formula & space group & case & experiment & theory & cell volume per atom [A^3/atom] \\
\hline
Na3Hg & Fm-3m & at 3 GPa & - & DFT (PBEsol) & 23.5 \\
ordered MgHf$_{0.5}$Zr$_{0.5}$O$_{3}$ & P4/mmm & - & - & MACE-MPA-0 (machine-learned potential) & 13.8 \\
rock-salt ScN & Fm-3m & - & volume 10.94 Å³/atom (diffraction) & SCAN & 11.4 \\
HfMoSi & Pnma & - & - & AM05 & 16.2 \\
Sr$_{4}$VNbO$_{8}$ & Cmmm & - & - & PBE+U & 14.6 \\
WSSe & P$\bar{6}$m2 & - & - & PBE+D3(BJ) & 18.6 \\
ordered Cd$_{0.2}$Hg$_{0.4}$Zn$_{0.4}$Te & Imm2 & +2.25% uniaxial strain parallel to [100] & - & r2SCAN meta-GGA & 32.8 \\
Mn$_{2}$SbCd & P$\bar{6}$m2 & - & - & PET-OMat-S (machine-learned potential) & 21.0 \\
rutile SnO2 & P42/mnm & - & volume 11.91 Å³/atom (diffraction) & rigid-ion Morse (force field) & 12.0 \\
TaRuCN & P4/mmm & - & - & r2SCAN meta-GGA & 10.5 \\
ScGa$_{4}$BN$_{6}$ & P3m1 & - & - & MACE-MPA-0 (machine-learned potential) & 11.2 \\
mercury(I) iodide (HgI) & P6$_{3}$mc & - & HgI (I4/mmm): volume 34.92 Å³/atom (150 K, diffraction) & rev-vdW-DF2 & 39.2 \\
ordered Mg$_{0.5}$Zn$_{0.5}$O & Cm & - & - & SevenNet-l3i5 (machine-learned potential) & 12.3 \\
FeSi-type ruthenium monosilicide & - & +3% uniaxial strain parallel to [111] & - & PET-OMat-S (machine-learned potential) & 13.5 \\
ordered W$_{0.8}$Mo$_{0.2}$C & Cm & -1% uniaxial strain parallel to [010] & - & MACE-MPA-0 (machine-learned potential) & 10.2 \\
MoAl & Cmme & - & - & PET-OMat-S (machine-learned potential) & 15.8 \\